| crystal | space group | method | remark | cell volume per atom [Å^3/atom] | measured |
|---|---|---|---|---|---|
| γ-CuBr | #216 | GFN1-xTB (tight binding) | - | 24.5 | volume = 23.09 Å³/atom (diffraction) |
| cubic GaP | - | r²SCAN | - | 20.2 | volume = 20.24 Å³/atom (diffraction) |
| As4 Cd1 Ga4 Se1 | #160 | GGA-PBE | - | 24.8 | - |
| NaNCO | Cm | GGA-PBE | - | 14.9 | - |
| Mg1 O2 Sr1 | #62 | MACE-MPA-0 (machine-learned potential) | - | 14.3 | - |
| Al1 Ga4 P4 Sb1 | #8 | GGA-PBE | - | 22.4 | - |
| phenacite-type Ge₃N₄ | - | GGA-PBEsol | - | 12.4 | - |
| Co2 Rh3 Ru7 | #189 | GGA-PBEsol | - | 12.9 | - |
| NiAs-type CrSb | - | PET-OMat-S (machine-learned potential) | - | 20.5 | volume = 19.88 Å³/atom (diffraction) |
| In2PAs | Cm | GGA-PBE | - | 27.8 | - |
| Au1 In2 Sn2 | #42 | GGA-PBEsol | - | 23.9 | - |
| Cd2AsBr | P3m1 | PET-MAD-S 1.6 (machine-learned potential) | - | 31.2 | - |
| Al1 In1 N2 | #160 | GGA-PBEsol | - | 12.9 | - |
| VW2NbO8 | Pmmm | GGA-PBEsol | doubtful | 10.9 | - |
| La1 Pt5 | #191 | GGA-PBE | - | 19.0 | volume = 18.42 Å³/atom (diffraction) |
| Cd1 Mg1 Se5 Zn3 | #44 | r²SCAN | - | 24.6 | - |
| alpha-Al2O3 | R-3c | GGA-PBE | - | 8.8 | volume = 8.47 Å³/atom (300 K, diffraction) |
| zinc-blende BN | - | SevenNet-l3i5 (machine-learned potential) | - | 5.9 | volume = 5.91 Å³/atom (diffraction) |
| BaBiO2Cl | Cmcm | r²SCAN | - | 22.1 | - |
| Al1 B1 In2 O6 | #155 | GGA-PBE | - | 11.7 | - |
| Al1 As1 In2 Sb2 | #44 | r²SCAN | - | 30.7 | - |
| Li3 P1 S4 | #121 | GGA-PBEsol | - | 19.1 | - |
| Al3PAs2 | I-4m2 | GGA-PBEsol | - | 22.1 | - |
| Ge1 Si1 | #36 | GGA-PBEsol | - | 21.5 | - |
| Ba1 Pb1 | #63 | GGA-PBE | - | 42.4 | - |
| ZrRe2 | P63/mmc | GGA-PBEsol | - | 17.1 | - |
| In6 La1 Li1 | #123 | PET-OMat-S (machine-learned potential) | - | 25.7 | - |
| face-centered cubic Pt | - | GGA-PBEsol | - | 15.0 | volume = 15.08 Å³/atom (diffraction) |
| NaLiCdSiO4 | Pmm2 | GGA-PBEsol | - | 10.9 | - |
| GeSi2C2Sn | P3m1 | GGA-PBEsol | - | 15.5 | - |
| Ag3 Cs1 S2 | #12 | PET-OMAD-S+D3(BJ) (machine-learned potential) | - | 21.6 | volume = 24.09 Å³/atom (diffraction) |
| Cr1 Mo3 N6 Ti2 | #162 | MACE-MPA-0 (machine-learned potential) | - | 9.7 | - |